| formula | space group | system | functional | remark | result | lab value |
|---|---|---|---|---|---|---|
| Ni$_3$CuAl$_2$(101) slab | P4/mmm | 8.2 Å slab | HISS | - | computed bandgap 0.00 eV | - |
| ordered Ga$_2$S$_{1.5}$Te$_{1.5}$ | Cm | two-dimensional crystal, layer count 2 | DFT-LDA | - | DOS near E$_F$ (about ±0.2 eV) 0.145 states/eV per atom | - |
| TiNi$_4$Al$_5$(110) slab | P4/mmm | 4.0 Å slab | DFT (PBEsol) | - | surface energy γ 1.83 J m-2 | - |
| CoNi2Cu3Al6 | Cmmm | - | DFT (PBEsol) | - | DOS near E$_F$ (about ±0.4 eV) 0.328 states/eV per atom; electron spin polarization in an energy window around E$_F$ -1.21 %; highest spin magnetic moment among all atomic sites 0.115 μ_B | - |
| In$_4$Ga$_2$As$_3$Sb$_3$ | Pm | neutral V$_\text{As}$ defect (site 3 of 3), 24-atom supercell | GAM | - | DOS near E$_F$ (about ±0.4 eV) 0.171 states/eV per atom | - |
| ordered Cd$_{0.2}$Zn$_{0.8}$Se$_{0.8}$Te$_{0.2}$ | Cm | neutral Li$_\text{i}$ defect, 30-atom supercell | r²SCAN+D3(BJ) | - | computed largest gap near E$_F$ 0.557 eV; computed energy gap between occupied and unoccupied states 0.000 eV | - |
| BaPtGa$_2$ | R$\bar{3}$m | - | HSE06 hybrid DFT | - | DOS near E$_F$ (about ±0.4 eV) 0.610 states/eV per atom | - |
| Nb$_3$AsP$_2$(100) slab | Fdd2 | 4.8 Å slab | DFT (PBEsol) | - | surface energy γ 2.10 J m-2 | - |
| SrBi$_2$O$_6$ | P$\bar{3}$1m | - | HSE06 hybrid DFT | - | unit-cell edge length a 5.541 Å; c-axis lattice parameter 5.393 Å | a = 5.541, c = 5.34 Å (diffraction) |
| Sr3Au2Al7 | R-3m | - | optB88-vdW | - | computed bandgap 0.00 eV | - |
| NiAs-type SnCu | - | Mg$_\text{Sn}$ defect, on 1 of 16 sublattice sites | PET-OMat-S (machine-learned potential) | - | ΔE$_{sub}$ -0.20 eV | - |
| HfTiNi2Si8 | P1 | neutral Si vacancy (site 7 of 8), 36-atom cell, from the pure elements | DFT (PBEsol) | - | formation energy E$_f$ 1.71 eV | - |
| BiNbO$_4$ | C2/c | - | MS1 | - | electron band mass 1.15 mₑ | - |
| Mn2FeInN | #123 | neutral Fe-on-In antisite, 30-atom cell | DFT (PBEsol) | doubtful: it relaxed to a cell whose proportions differ from the given one's by over 8% | DOS near E$_F$ (about ±0.4 eV) 1.034 states/eV per atom; electron spin polarization in an energy window around E$_F$ -13.54 %; net spin magnetization integrated over the cell 28.86 μ_B; highest spin magnetic moment among all atomic sites 3.075 μ_B | - |
| PdZn$_5$ | Amm2 | - | vdW-DF3-opt1 | - | DOS near E$_F$ (about ±0.2 eV) 0.270 states/eV per atom | - |
| BaPdAg$_2$Ga$_4$(10$\bar{1}$0) slab | R$\bar{3}$m | 5.1 Å slab | HSE06 hybrid DFT | - | computed bandgap 0.00 eV | - |
| CoGaGe | P4/nmm | - | DFT (PBEsol) | - | V/N 14.0 Å³/atom | - |
| TaPt2 | I4/mmm | (001) surface, 12.6 Å film | OFR2 | doubtful: it includes the strain energy of another functional's geometry | surface energy γ 2.45 J m-2 | - |
| t-LaVO$_4$ | - | Bi$_\text{V}$ defect, on 1 of 6 sublattice sites | r2SCAN meta-GGA | - | unit-cell edge length a 7.507 Å; c-axis lattice parameter 6.652 Å; mean dopant-site bond length (CN = 4) 1.977 Å; change in cell volume per atom 2.800 % | - |
| H2MnPCO6 | C2/m | - | r²SCAN-L | - | highest spin magnetic moment among all atomic sites 4.590 μ_B | - |
| Ta$_3$VPt$_4$ | Fmm2 | - | r2SCAN meta-GGA | - | mean interatomic distance between tantalum and its 12 nearest neighbouring atoms 2.822 Å | - |
| Ca$_2$CoNiN$_2$ | Pmmm | Ir$_\text{Co}$ defect, on 1 of 4 sublattice sites | HSE06 hybrid DFT | doubtful: the cells may be in different spin or electronic states, so their differences needn't come from the stated change | net spin magnetization integrated over the cell 4 μ_B; highest spin magnetic moment among all atomic sites 1.779 μ_B | - |
| Ga$_3$N$_2$P(010) slab | Cmc2$_1$ | 8.8 Å slab | DFT (PBEsol) | - | ionization potential 5.50 eV | - |
| Ir$_2$PdGa$_3$(110) slab | P4/mmm | 10.3 Å slab | WC | - | computed bandgap 0.00 eV | - |